DFT results

cubic Na₃SbSe₄
functional: HSE06@PBE
computed min. direct gap: 1.992 eV

La₂O₂Se (P-3m1)
functional: HSE06@PBE
computed min. direct gap: 3.971 eV

tetragonal BaO₂ (I4/mmm)
functional: PBE0@PBE
computed min. direct gap: 4.659 eV

zinc-blende AlAs (F-43m), +1.5% biaxial strain in the (110) plane, other dimensions held
functional: r2SCAN+D3(BJ)
computed min. direct gap: 2.412 eV
lab value: unstrained AlAs (zincblende, F-43m): smallest direct gap = 3.03 eV (300 K, excitonic gap, high impurity content, photoluminescence)

alpha-MgH2 (P42/mnm), -0.5% uniaxial strain along [110]
functional: PBE0
computed min. direct gap: 6.516 eV

AlIn₂P₂Sb (I-4m2)
functional: DFT-LDA
computed min. direct gap: 0.289 eV

calcium zinc phosphide CaZn₂P₂ (P-3m1)
functional: HSE06@PBE
computed min. direct gap: 1.923 eV

rock-salt LiF, +1% biaxial strain in the (111) plane
functional: GW (G0W0 from LDA)
computed min. direct gap: 13.86 eV
lab value: unstrained LiF (Fm-3m): band gap = 14.2 eV (single crystal, direct)

TiSiC2 (R3m), +1.5% biaxial strain in the (0001) plane
functional: GW (G0W0 from PBE)
computed min. direct gap: 1.986 eV

CuAu-ordered GaAlN2 (P-4m2)
functional: GW (G0W0 from PBE)
computed min. direct gap: 4.310 eV

ordered Si₀.₅Ge₀.₅ (P-3m1)
functional: GW (G0W0 from PBE)
computed min. direct gap: 0.726 eV

antifluorite Rb2S (Fm-3m), +2.4% biaxial strain in the (110) plane
functional: rev-vdW-DF2
computed min. direct gap: 2.155 eV

alpha-quartz SiO₂, +0.5% biaxial strain in the (0001) plane
functional: HSE06@PBE
computed min. direct gap: 7.949 eV
lab value: unstrained SiO2 (P42/mnm): optical gap = 8.75 eV (single crystal, 290 K, optical absorption threshold)

ordered Hg₀.₅Mg₀.₅S (P3m1)
functional: DFT (PBEsol)
computed min. direct gap: 0.696 eV

ordered Ge₀.₇₅Si₀.₂₅ (P-4m2), +1.5% uniaxial strain along [001]
functional: GFN1-xTB (tight binding)
remark: doubtful: the gap is so narrow that the bands may be crossed or inverted
computed min. direct gap: 0.299 eV

layered NbLiO₂, +1.5% biaxial strain in the (0001) plane
functional: DFT (PBEsol)
computed min. direct gap: 1.569 eV

zinc-blende CdS (F-43m)
functional: GW (G0W0 from PBE)
computed min. direct gap: 1.943 eV
lab value: band gap = 2.4 eV (sphalerite)

ordered Cd₀.₅Mg₀.₅Se (P3m1)
functional: DFT (PBEsol)
computed min. direct gap: 1.295 eV

CaCN₂ (R-3m), at 6 GPa
functional: HSE06@PBE
computed min. direct gap: 5.686 eV

GaBP₂ (P3m1)
functional: GW (G0W0 from PBE)
computed min. direct gap: 1.790 eV

aluminum phosphide AlP (F-43m), on the lattice of AlAs
functional: HSE06@PBE
computed min. direct gap: 3.125 eV
lab value: unstrained AlP (zincblende, F-43m): smallest direct gap = 3.63 eV (at zone centre, extrapolated to 0 K)

rock-salt SrTe
functional: HSE06@PBE
computed min. direct gap: 3.228 eV
lab value: smallest direct gap = 3.6 eV (optical spectroscopy)

ordered In₀.₅Ga₀.₅N (P-4m2), +2.4% uniaxial strain along [001]
functional: GW (G0W0 from PBE)
computed min. direct gap: 0.828 eV
lab value: In0.5Ga0.5N (alloy, wurtzite, P63mc): band gap = 1.75 eV (film, 295 K, optical absorption)

zinc-blende GaAs, +2.25% shear strain between [110] and [001]
functional: mBJ+SOC
computed min. direct gap: 1.272 eV
lab value: unstrained GaAs (cubic, F-43m): band gap = 1.4 eV (298 K)